Crystal & Symmetry & System & Theory & Result & experiment \\
\hline
Nb$_2$Pb$_3$O$_8$ & R$\bar{3}$m, #166 & - & LDA & average electron effective mass 1.78 m₀ & - \\
Co$_2$BaSi & P6$_3$/mmc, #194 & - & LDA & DOS near E$_F$ (about ±0.2 eV) 1.200 states/eV per atom; DOS spin polarization near E$_F$ -47.34 %; maximum local spin moment 0.595 Bohr magnetons; magnetocrystalline anisotropy energy E$_{MCA}$ (positive favors an easy axis) -0.024 meV/atom; MCA energy density (+ easy axis, − easy plane) -0.203 MJ/m³; orbital magnetic moment μ$_L$ of the most magnetic species 0.027 Bohr magnetons & - \\
cobalt distannide & I4/mcm, #140 & [100] axis strained uniaxially by +3% & SevenNet-0 (machine-learned potential) & V/N 18.7 Å³ per atom & unstrained CoSn2 (I4/mcm): volume 18.42 Å³/atom (diffraction) \\
TlGeS$_3$ & P$\bar{3}$1m, #162 & - & r2SCAN+rVV10 & hole effective mass (harmonic mean over directions) 1.051 m₀ & - \\